Simulation summary

[r2SCAN] InAl2NAs2 (P3m1): lattice parameter a = 3.859 Å, unit cell dimension c = 9.369 Å, crystallographic density Dx = 4.572 g/cm3, average nearest-neighbour interatomic distance = 2.210 Å, average distance from As to its 4 nearest neighbors = 2.437 Å
[MACE-MPA-0 (machine-learned potential)] Fe2Pd4CuAg (P4/mmm), 1 + 1 superlattice: isotropic shear modulus μ (Hill approximation) = 51.72 GPa, VRH Young's modulus = 138.5 GPa, elastic stiffness coefficient c11 = 221.7 GPa, elastic stiffness coefficient c12 = 73.87 GPa, elastic stiffness coefficient c13 = 129.2 GPa, elastic stiffness coefficient c33 = 181.7 GPa
[HLE17] CsLaS2 (R-3m) (remark: doubtful): harmonic mean of the directional hole effective masses = 1.381 m_e
[r2SCAN] rocksalt manganese(II) selenide (remark: not the ground state): net magnetization = 2.50 μ_B/atom
[HSE06] LaYOs4 (Pmma), 2 + 2 superlattice: V/N = 18.5 Å3/atom
[LDA] TaTi (P4/nmm), 4 + 4 superlattice: electronic DOS in a window of about ±0.4 eV centered on the Fermi energy = 1.623 states/eV per atom
[PBEsol] AgAuGeO2 (C2/c): harmonic mean of the directional hole effective masses = 0.420 m_e
[MS0] CrO2 (R3m) (remark: doubtful: it includes the strain energy of another functional's geometry): formation energy = -1.66 eV per atom; vs experiment: CrO2 (P42/mnm): formation enthalpy = -590 kJ/mol (298 K)
[TM] LuTaN2 (P63/mmc): electronic DOS in a window of about ±0.4 eV centered on the Fermi energy = 0.032 states/eV per atom
[MS2] beta-molybdenum digermanide: electronic DOS in a window of about ±0.4 eV centered on the Fermi energy = 0.212 states/eV per atom
[MVS] LaCmBr3Cl3 (P-6), 1 + 1 superlattice: net magnetization = 0.88 μ_B/atom
[PET-OMAD-S (machine-learned potential)] Ti6HfAl (P-6m2), 1 + 1 superlattice: K0 = 106 GPa
[r2SCAN] Ba2Ca4SeTe5 (C2/m) (remark: doubtful): electron effective mass m* = 0.38 m_e
[PBEsol] TiPtNiCd (I-4m2): lattice parameter a = 3.975 Å, unit cell dimension c = 7.455 Å, crystallographic density Dx = 11.68 g/cm3, average nearest-neighbour interatomic distance = 2.724 Å, average distance from Ti to its 12 nearest neighbors = 2.753 Å
[vdW-DF2] CrFe2Co (I-4m2): net magnetization = 0.13 μ_B/atom
[PET-OMat-S (machine-learned potential)] HfTiRhAu3 (P4mm), 2 + 2 superlattice: V/N = 17.3 Å3/atom
[r2SCAN] Ir4Co3Ni3 (P4/mmm), 1 + 1 superlattice: computed E_gap = 0.00 eV
[PBEsol] hexagonal close-packed lutetium: electronic DOS in a window of about ±0.4 eV centered on the Fermi energy = 1.466 states/eV per atom
[LDA] Mn2Ga2Se5, 2D sheet, two layers, parallel, Se over Ga: electronic DOS in a window of about ±0.2 eV centered on the Fermi energy = 0.284 states/eV per atom, highest spin magnetic moment among all atomic sites = 4.072 μ_B
[rev-vdW-DF2] SiGeS2Se2 (C2/m), 2 + 2 superlattice: formation energy = -0.41 eV per atom
[r2SCAN] Al2S2Te (I41md): electron effective mass m* = 0.50 m_e
[r2SCAN+D3(BJ)] NiTe, sheet, two layers, parallel, Te over a deeper Te: electronic DOS in a window of about ±0.2 eV centered on the Fermi energy = 0.731 states/eV per atom, bilayer binding energy = 0.611 J/m²
[r2SCAN] KNaNbCl2Br4 (C2/m), 2 + 2 superlattice: V/N = 29.5 Å3/atom
[r2SCAN] ordered PtPdNiAl0.5Ga0.5 (Pmmm), 2 + 2 superlattice: electronic DOS in a window of about ±0.4 eV centered on the Fermi energy = 0.604 states/eV per atom, electron spin polarization in an energy window around EF = -53.01 %, highest spin magnetic moment among all atomic sites = 0.675 μ_B
[r2SCAN] ordered LaZn0.5Cd0.5Si (Imm2), 1 + 1 superlattice: electronic DOS in a window of about ±0.4 eV centered on the Fermi energy = 0.577 states/eV per atom
[r2SCAN] lithium niobate-type magnesium metatitanate: formation energy = -3.27 eV per atom; vs experiment: MgTiO3 (R-3): formation enthalpy = -1570 kJ/mol (298 K, Kubaschewski's thermochemical tables)
[HSE06] Sc4InGaS2 (P-3m1), 2 + 2 superlattice (remark: doubtful: it includes the strain energy of another functional's geometry): formation energy = -1.29 eV per atom
[r2SCAN] LaScPd2Ga2 (P-3m1): lattice parameter a = 4.457 Å, unit cell dimension c = 6.995 Å, crystallographic density Dx = 7.399 g/cm3, average nearest-neighbour interatomic distance = 2.757 Å, average distance from Ga to its 10 nearest neighbors = 2.926 Å
[PBEsol] HfZr2N (Cmc21): electronic DOS in a window of about ±0.4 eV centered on the Fermi energy = 0.665 states/eV per atom
[LDA] TlAgS (P4/nmm): electron effective mass m* = 0.16 m_e
[PBEsol] ordered CaRhSi0.5Ge0.5N (P21/m), 2 + 2 superlattice: electronic DOS in a window of about ±0.4 eV centered on the Fermi energy = 0.210 states/eV per atom
[SevenNet-l3i5 (machine-learned potential)] PdPtTe2 (P-3m1), 1 + 1 superlattice: formation energy = -0.32 eV per atom